## FeSb₂O₆ [P3̄1m], P3̄1m ordering, 67% unlike pairs
PBEsol+DMFT results
largest screened d-shell local moment in the paramagnetic phase: 3.876 μ_B
maximum equal-time d-shell moment: 3.894 μ_B

## TaFeNi₂ [P4/mmm]
PBEsol+SOC results
D(E) averaged from about 0.2 eV below to about 0.2 eV above EF: 0.898 states/eV per atom
largest on-site spin moment: 0.852 μ_B
magnitude of the largest atomic orbital magnetic moment: 0.039 μ_B

## SrAg₂S₂ [I4₁/amd]
SevenNet-0 (machine-learned potential) results
remark: without LO-TO splitting
highest phonon wavenumber at q = 0 (without LO–TO splitting): 311 cm^-1

## CS₂ [Pbcn], at 1.5 GPa
optB88-vdW results
remark: doubtful
average electron effective mass: 1.08 mₑ

## BaZrPd₂Sb₂ [P3̄m1], (0001) in-plane biaxial strain of -3%
MACE-MPA-0 (machine-learned potential) results
mean atomic volume: 24 Å³ per atom

## CaNiF₆ [R3̄], (112̄0) in-plane biaxial strain of +3.6%
hybrid DFT (HSE06) results
remark: doubtful: two programs disagree under PBEsol
reflectivity R(λ = 589 nm): 5.741 %
refractive index at 589 nm: 1.630

## KSnAs [P63mc], -1% biaxial strain in the (10-10) plane
DFT (LDA) results
theoretical energy band gap: 0.5 eV
measured: unstrained KSnAs (P63mc): band gap 0.65 eV (powder, diffuse reflectance)

## MnCoNi6 [Pmm2]
SevenNet-l3i5 (machine-learned potential) results
remark: without LO-TO splitting
highest phonon wavenumber at q = 0 (without LO–TO splitting): 302 cm^-1

## Sc₂Ru₄GaTl [P4/mmm]
PET-MAD-S 1.6 (machine-learned potential) results
formation energy: -0.3 eV per atom

## Na₂BePbP₂ [P3m1], (0001) in-plane biaxial strain of -3%
DFT (r2SCAN) results
mean atomic volume: 21 Å³ per atom

## Rb₃K₂LiBi₂ [R3̄m]
hybrid DFT (HSE06) results
theoretical Eg^dir: 0.779 eV
hole eff. mass (directional harmonic avg.): 0.965 mₑ
Hill shear modulus: 5.33 GPa
E_Hill: 13.87 GPa
elastic tensor component C11: 24.88 GPa
elastic tensor component C12: 8.73 GPa

## BaAuPdGe₂ [I4̄m2]
rSCAN results
D(E) averaged from about 0.2 eV below to about 0.2 eV above EF: 0.538 states/eV per atom

## In₂Te [Fmm2]
vdW-DF3-opt1 results
theoretical energy band gap: 0.0 eV

## GaAlSb₂ [P6₃mc]
rev-vdW-DF2 results
theoretical energy band gap: 0.0 eV

## Zr2RuGe2 [P4/mbm], +0.5% uniaxial strain along [110]
HSEsol results
mean atomic volume: 17 Å³ per atom

## CoPt₂Ni₈ [C2/m], (010) in-plane biaxial strain of +1%
DFT (LDA) results
D(E) averaged from about 0.4 eV below to about 0.4 eV above EF: 1.504 states/eV per atom
spin polarization P close to the Fermi level: -49.94 %
largest on-site spin moment: 1.776 μ_B